Q: What does WC give for rhombohedral SnMn3N in R-3m (+1.5% isotropic strain within the (0001) plane)?
A: The electronic DOS in a window of about ±0.4 eV centered on the Fermi energy is 0.719 states/eV per atom and the maximum local spin moment is 2.577 Bohr magnetons.
When unstrained SnMn3N (Pm-3m) is measured, the ordered moment is 2.5 μB (powder, for Mn, 250 K, neutron diffraction).

Task: estimate the RPBE result for cubic V2C in Fd-3m.
Answer: electronic DOS in a window of about ±0.4 eV centered on the Fermi energy 0.937 states/eV per atom

Q: What does PBEsol give for tetragonal MgSnS2 in P4mm (at p = 4 GPa) (remark: doubtful)?
A: The electronic DOS in a window of about ±0.4 eV centered on the Fermi energy is 0.108 states/eV per atom.

Q: What does PBE give for rhombohedral Fe2MnGe in R-3m (-1.5% isotropic strain within the (0001) plane) (remark: doubtful)?
A: The electronic DOS in a window of about ±0.4 eV centered on the Fermi energy is 0.760 states/eV per atom, the maximum local spin moment is 2.513 Bohr magnetons, the strain energy E_s is 7.745 meV per atom and the mean biaxial stress (tension positive) is -7.355 GPa.

Task: estimate the r2SCAN result for cubic AlNb4Te8 in F-43m (+1.5% isotropic strain within the (111) plane).
Answer: electronic DOS in a window of about ±0.4 eV centered on the Fermi energy 0.476 states/eV per atom

Task: estimate the LDA result for tetragonal Fe5B2P in I4/mcm.
Answer: electronic DOS in a window of about ±0.4 eV centered on the Fermi energy 1.079 states/eV per atom, near-E_F spin polarization -33.97 % and maximum local spin moment 1.573 Bohr magnetons
In experiments on it, the ordered moment is 1.73 μB (tetragonal, for Fe, magnetization).

Task: estimate the PBE result for orthorhombic ZrW2N3 in Immm.
Answer: electronic DOS in a window of about ±0.4 eV centered on the Fermi energy 0.521 states/eV per atom

Task: estimate the vdW-DF-cx result for cubic RuO2 in Pa-3.
Answer: electronic DOS in a window of about ±0.4 eV centered on the Fermi energy 0.487 states/eV per atom

Q: What does PBE give for monoclinic ScBAs2 in Cm (+3% isotropic strain within the (001) plane)?
A: The electronic DOS in a window of about ±0.4 eV centered on the Fermi energy is 0.249 states/eV per atom.

Task: estimate the LDA result for Co4GaGe3 in Pmc21 (at 6 GPa).
Answer: electronic DOS in a window of about ±0.4 eV centered on the Fermi energy 0.788 states/eV per atom

Q: What does r2SCAN give for monoclinic Ti5Hf3N8 in P2/m (+2% isotropic strain within the (001) plane)?
A: The electronic DOS in a window of about ±0.4 eV centered on the Fermi energy is 0.400 states/eV per atom, the strain energy E_s is 12.95 meV per atom and the mean biaxial stress (tension positive) is 10.13 GPa.

Q: What does PBE give for tetragonal Ni3Co2Si10 in I4/mmm?
A: The electronic DOS in a window of about ±0.4 eV centered on the Fermi energy is 0.207 states/eV per atom.

Q: What does PBEsol give for YCo6Ge6 in P6/mmm (on the lattice of ScCo6Ge6)?
A: The electronic DOS in a window of about ±0.4 eV centered on the Fermi energy is 0.679 states/eV per atom.

Q: What does PBEsol give for trigonal Sn2Ge3Si7 in P3m1?
A: The electronic DOS in a window of about ±0.4 eV centered on the Fermi energy is 0.131 states/eV per atom.

Task: estimate the PBE result for hexagonal Co6TiGe6 in P6/mmm.
Answer: electronic DOS in a window of about ±0.4 eV centered on the Fermi energy 0.769 states/eV per atom

Task: estimate the PBE result for monoclinic YScN2 in C2/m (at the lattice parameters of ScInN2).
Answer: electronic DOS in a window of about ±0.4 eV centered on the Fermi energy 0.044 states/eV per atom

Task: estimate the SCAN result for HfWVC3 in P-3m1 (at 10 GPa).
Answer: electronic DOS in a window of about ±0.4 eV centered on the Fermi energy 0.388 states/eV per atom

Q: What does WC give for Hf3Mo3CN5 in P3m1?
A: The electronic DOS in a window of about ±0.4 eV centered on the Fermi energy is 0.498 states/eV per atom.

Task: estimate the r2SCAN result for monoclinic Pd2Pt2GeSi3 in Pm.
Answer: electronic DOS in a window of about ±0.4 eV centered on the Fermi energy 0.245 states/eV per atom

Task: estimate the PBEsol result for VTaO4 in I41md (+1% biaxial strain in the (001) plane).
Answer: electronic DOS in a window of about ±0.4 eV centered on the Fermi energy 0.352 states/eV per atom, near-E_F spin polarization 91.51 %, maximum local spin moment 1.730 Bohr magnetons, strain energy E_s 2.486 meV per atom and mean biaxial stress (tension positive) 3.977 GPa

Q: What does WC give for WMo3N4 in P63mc (+2% biaxial strain in the (0001) plane)?
A: The electronic DOS in a window of about ±0.4 eV centered on the Fermi energy is 0.385 states/eV per atom.

Q: What does r2SCAN give for trigonal NbSeTe in P3m1 (-3.6% isotropic strain within the (0001) plane)?
A: The electronic DOS in a window of about ±0.4 eV centered on the Fermi energy is 0.779 states/eV per atom.

Q: What does PBEsol give for rhombohedral Rh3Se8 in R-3?
A: The electronic DOS in a window of about ±0.4 eV centered on the Fermi energy is 0.286 states/eV per atom.

Q: What does LDA give for Ga3Al3N4As2 in Pmm2?
A: The electronic DOS in a window of about ±0.4 eV centered on the Fermi energy is 0.120 states/eV per atom.